According to rev-vdW-DF2, Mn2GeBr6 (space group P-31m) (remark: without LO-TO splitting) has a highest Γ-point phonon frequency of 199 cm⁻¹.
According to HSEsol, TiGa7 (space group Fm-3m, No. 225) (remark: without LO-TO splitting) has a highest Γ-point phonon frequency of 218 cm⁻¹.
According to PBEsol, Ga2AlSb2As (space group C2221, No. 20) (remark: without LO-TO splitting) has a highest Γ-point phonon frequency of 343 cm⁻¹.
At the PBEsol level, TiNi7 (space group P-6m2, No. 187) (remark: without LO-TO splitting) shows a highest Γ-point phonon frequency of 299 cm⁻¹.
According to rev-vdW-DF2, PbZnSe2 (space group Pmmn, No. 59) (remark: without LO-TO splitting) has a highest Γ-point phonon frequency of 221 cm⁻¹.
According to PET-MAD-S 1.6 (machine-learned potential), WV4C5 (space group P3m1, No. 156) (remark: without LO-TO splitting) has a highest Γ-point phonon frequency of 769 cm⁻¹.
At the PET-OMat-S (machine-learned potential) level, Ru7Ni3 (space group P-6m2, No. 187) (remark: without LO-TO splitting) shows a highest Γ-point phonon frequency of 272 cm⁻¹.
According to PBEsol, NaNbO3 (space group Pm-3m, No. 221) (at 2 GPa) (remark: without LO-TO splitting) has a highest Γ-point phonon frequency of 550 cm⁻¹.
According to r2SCAN+D3(BJ), CS2 (space group P42/mnm, No. 136) (at 1 GPa) (remark: without LO-TO splitting) has a highest Γ-point phonon frequency of 1542 cm⁻¹. When CS2 (Cmce) at ambient pressure is measured, the highest zone-centre phonon is 1530 cm⁻¹ (ATR infrared).
According to PBEsol, ScPtNS (space group P4/mmm, No. 123) (remark: without LO-TO splitting) has a highest Γ-point phonon frequency of 359 cm⁻¹.
According to HSE06, Ti4InSiC2 (space group P-6m2, No. 187) (remark: without LO-TO splitting) has a highest Γ-point phonon frequency of 651 cm⁻¹.
According to MACE-MPA-0 (machine-learned potential), ZnB2GeO6 (space group R-3, No. 148) (remark: without LO-TO splitting) has a highest Γ-point phonon frequency of 1190 cm⁻¹.
According to PET-OMAD-S (machine-learned potential), Ag5Al4 (space group Immm, No. 71) (remark: without LO-TO splitting) has a highest Γ-point phonon frequency of 299 cm⁻¹.
At the PET-OMat-S (machine-learned potential) level, ordered Pt3In0.5Al0.5 (space group P4/mmm, No. 123) (remark: without LO-TO splitting) shows a highest Γ-point phonon frequency of 236 cm⁻¹.
According to PET-MAD-S 1.6 (machine-learned potential), YScSb (space group P4/nmm) (remark: without LO-TO splitting) has a highest Γ-point phonon frequency of 258 cm⁻¹.
At the SevenNet-0 (machine-learned potential) level, Sr5Cd (space group P4/mmm, No. 123) (remark: without LO-TO splitting) shows a highest Γ-point phonon frequency of 92 cm⁻¹.